First-principles data

compound; space group; system; functional; remark; top zone-centre optical mode [cm^-1]; lab value
Ag2TlBiCl6; R3; +3% biaxial strain in the (0001) plane; r²SCAN; without LO-TO splitting; 251; -
BiO₄Y; C2/c, no. 15; -; PET-OMat-S (machine-learned potential); without LO-TO splitting; 593; -
Pb4MgS5; R-3m; at 0.5 GPa; GGA-PBEsol; without LO-TO splitting; 278; -
Ga2O3; Pnma; -; r²SCAN; without LO-TO splitting; 802; Ga2O3 (β, C2/m): highest zone-centre phonon 763 cm⁻¹ (298 K, Ag(10), highest Raman-active mode)
AlIn₄N₃Sb₂; Imm2, no. 44; -; PET-OMat-S (machine-learned potential); without LO-TO splitting; 605; -
cubic tantalum carbide; -; -1.5% biaxial strain in the (110) plane; r²SCAN; without LO-TO splitting; 591; -
AlAsPTl; Cc, no. 9; -; GGA-PBEsol; without LO-TO splitting; 430; -
FeMnSnV; F4̄3m, no. 216; -; GGA-PBEsol; without LO-TO splitting; 289; -
indium oxide; R3̄, no. 148; +0.75% shear strain between [11-20] and [1-100]; GGA-PBEsol; without LO-TO splitting; 588; unstrained In2O3 (cubic bixbyite, Ia-3): highest zone-centre phonon 636.2 cm⁻¹ (single crystal, 10 K, Raman spectroscopy)
cubic calcium metasilicate perovskite; -; +4.5% biaxial strain in the (110) plane; rigid-ion Morse (force field); without LO-TO splitting; 829; -
IrGe; P213; -; HISS; without LO-TO splitting; 234; -
Sc3CoAl3Sn2; P-62m; -; MACE-MPA-0 (machine-learned potential); without LO-TO splitting; 341; -
strontium metasilicate; P2₁2₁2₁, no. 19; -; SevenNet-0+D3(BJ) (machine-learned potential); without LO-TO splitting; 1017; -
HfNbRuZn; I4/mmm, no. 139; +3.38% shear strain between [001] and [110]; HSE06; without LO-TO splitting; 221; -
CoCuAl2; Fm-3m; -; GGA-PBEsol; without LO-TO splitting; 331; -
CdMgTe₂; P4̄m2, no. 115; +3% biaxial strain in the (001) plane; GGA-PBEsol; without LO-TO splitting; 240; -
BaMgTiSe4; P4/nbm; -; SevenNet-0 (machine-learned potential); without LO-TO splitting; 340; -
NaLiTe; P4/nmm; -; MACE-MPA-0 (machine-learned potential); without LO-TO splitting; 338; -
In2BP2Sb; P3m1; -; PET-OMat-S (machine-learned potential); without LO-TO splitting; 503; -
Ca₂MgPd₂; Immm, no. 71; +2.4% biaxial strain in the (001) plane; HSE06; without LO-TO splitting; 244; -
Zr2Fe2Sn; Cmmm; -; GGA-PBEsol; without LO-TO splitting; 294; -
GaLaNi; C2/m, no. 12; -; SevenNet-l3i5 (machine-learned potential); without LO-TO splitting; 175; -
BaC₂Ru₂; I4/mmm, no. 139; -; GGA-PBEsol; without LO-TO splitting; 536; -
Au₂Ca₂PSb; P3m1, no. 156; at 1 GPa; r²SCAN; without LO-TO splitting; 208; -